Calculations on a neutral missing Na atom (next to 3 Cl and 3 I) in monoclinic Na3Li3Cl4I2 in P2/m, No. 10 (24-atom cell, from the pure elements) with GGA-PBEsol yield a formation energy of 2.80 eV. With PET-OMAD-S (machine-learned potential), we obtain for a neutral missing Ge atom in zinc-blende SnGe (32-atom cell, Ge-rich) a formation energy of 1.46 eV. With r²SCAN, we obtain for a neutral missing Ge atom (next to 3 Ge and 1 Si) in monoclinic GeSi2 in C2/m, No. 12 (72-atom cell, Ge-rich) (remark: doubtful) a formation energy of 2.94 eV. With GFN1-xTB (tight binding), we obtain for cubic SnSi7 in P-43m, No. 215 a volume of 23.0 Å³ per atom. Calculations on RhWO2S2 in Cmmm with GGA-PBEsol yield a volume of 14.0 Å³ per atom. With LDA, we obtain for orthorhombic PbSiO4 in Pmn21, No. 31 a volume of 10.5 Å³ per atom. With PET-OMAD-S (machine-learned potential), we obtain for W2Mo in Fmmm a formation energy of 0.00 eV per atom. Calculations on the orthorhombic HfTa2Ge2Si4(001) surface in C222, No. 21 (20.1 Å film) with GGA-PBEsol yield a work function of 4.32 eV. With GGA-PBE, we obtain for cubic Ca2HfGeO6 in Fm-3m, No. 225 a computed band gap of 4.07 eV. With PBE+D3(BJ), we obtain for a freestanding sheet of monoclinic indium monosulfide in C2/m, No. 12 (3 layers) a mean distance to the nearest neighbour of 2.554 Å, a height between the outermost atoms of 11.53 Å and a mean spacing of the layers of 4.258 Å. Calculations on the zinc-blende cadmium telluride(110) surface in F-43m, No. 216 (6.9 Å film) with r²SCAN yield an ionization energy of 5.46 eV. As measured, it has an ionisation energy of 5.79 eV (single crystal, (110) face, 1x1 surface). Calculations on the trigonal MgZn3O4(11-20) surface in P3m1, No. 156 (4.9 Å film) with PBE+D3 (remark: doubtful: it includes the strain energy of another functional's geometry) yield a surface energy of 1.35 J/m². With GGA-PBEsol, we obtain for the (110) surface of gamma-CuI in F-43m (6.3 Å film) a surface energy of 0.12 J/m². With PET-MAD-S 1.6+D3(BJ) (machine-learned potential), we obtain for a freestanding sheet of orthorhombic antimony triselenide in Pnma, No. 62 (1 layer) a cleavage energy of 0.44 J/m². Calculations on HfMoN2 in P-6m2 with GGA-PBEsol yield a density of states within about 0.4 eV of the Fermi level of 0.423 states/eV per atom. With GGA-PBEsol, we obtain for galena (lead(II) sulfide) a volume of 25.7 Å³ per atom. Experiment gives it a volume of 26.15 Å³/atom (diffraction). Calculations on the EuGe2-type barium disilicide(11-20) surface (10.2 Å film) with GGA-PBE yield a computed band gap of 0.00 eV. In experiments on bulk BaSi2 (Pnma), the band gap is 1.3 eV. With revPBE, we obtain for a sheet of HfTe2 in P-3m1 (5 layers) a density of states within about 0.2 eV of the Fermi level of 0.282 states/eV per atom. Calculations on a (110) slab of stishovite (silica) in P42/mnm, No. 136 (15.0 Å film) with GGA-PBE yield a mean distance to the nearest neighbour of 1.750 Å, a distance between the film's outermost nuclei of 14.38 Å and a shortest distance between two atoms of 1.679 Å. With HSEsol, we obtain for hexagonal K6MnO4 in P63mc, No. 186 a computed widest gap near the Fermi level of 1.256 eV, a computed gap between filled and empty levels of 1.256 eV and a largest spin moment on one atom of 3.875 μB. With GGA-PBE, we obtain for a neutral Ru vacancy in TaRu3 in Pm-3m (32-atom cell, Ru-rich) a formation energy of 2.39 eV. With PBE+D3(BJ), we obtain for orthorhombic MgZn3S2Se2 in Fmm2, No. 42 a formation energy of -0.90 eV per atom. Calculations on hexagonal ZrOs2 in P63/mmc, No. 194 with GGA-PBEsol yield a volume of 16.5 Å³ per atom. As measured, it has a volume of 16.57 Å³/atom (diffraction). With GGA-PBEsol, we obtain for a thin film exposing the (111) face of Zr3Al (about 8 Å thick, with Mg for the outermost Al) a work function of 4.14 eV.